{"formula": "In2Ga2BSb5", "sg": "No. 160", "xc": "GGA-PBEsol", "computed electronic band gap [eV]": 0.0}
{"formula": "Pb3ZnS4", "sg": "No. 123", "xc": "r²SCAN", "formation enthalpy [eV per atom]": -0.6}
{"formula": "RhC6N6H3", "sg": "No. 162", "xc": "HSE", "computed lowest direct band-gap energy E_dir [eV]": 7.114, "harmonic average of the effective mass of holes over crystal directions [m_0]": 2.699}
{"formula": "PbLaFeSnO6", "sg": "Pc", "xc": "PET-OMat-S (machine-learned potential)", "remark": "not the ground state", "lowest zone-center optical phonon frequency (negative if imaginary) [cm^-1]": 50.28}
{"formula": "Ti3Cu4", "sg": "No. 139", "case": "[110] axis strained uniaxially by +1.5%", "xc": "EAM (force field)", "atomic volume [Å³ per atom]": 15, "measured": "unstrained Ti3Cu4 (I4/mmm): volume 13.86 Å³/atom (diffraction)"}
{"formula": "CsScS2", "sg": "No. 166", "xc": "WC", "computed electronic band gap [eV]": 1.5}
{"formula": "LiGaSe2", "sg": "I-42d", "xc": "GGA-PBEsol", "atomic volume [Å³ per atom]": 23, "measured": "LiGaSe2 (Pna21): volume 22.98 Å³/atom (diffraction)"}
{"formula": "Sr2RuPt3Si4", "sg": "No. 115", "xc": "PET-OMat-S (machine-learned potential)", "formation enthalpy [eV per atom]": -0.9}
{"formula": "TiNi3Au2", "sg": "No. 65", "case": "lattice fixed to that of TiPd3Au2", "xc": "HSE", "density of states N(E) averaged over approximately EF ± 0.2 eV [states/eV per atom]": 0.370}
{"formula": "Cu4Ga", "sg": "No. 121", "xc": "GGA-PBEsol", "atomic volume [Å³ per atom]": 14}
{"formula": "NaHCl2", "sg": "Pnnm", "case": "+4.5% uniaxial strain along [010]", "xc": "GGA-PBEsol", "atomic volume [Å³ per atom]": 21}
{"formula": "Ca4Sb2S", "sg": "No. 122", "xc": "HSE", "computed electronic band gap [eV]": 1.7}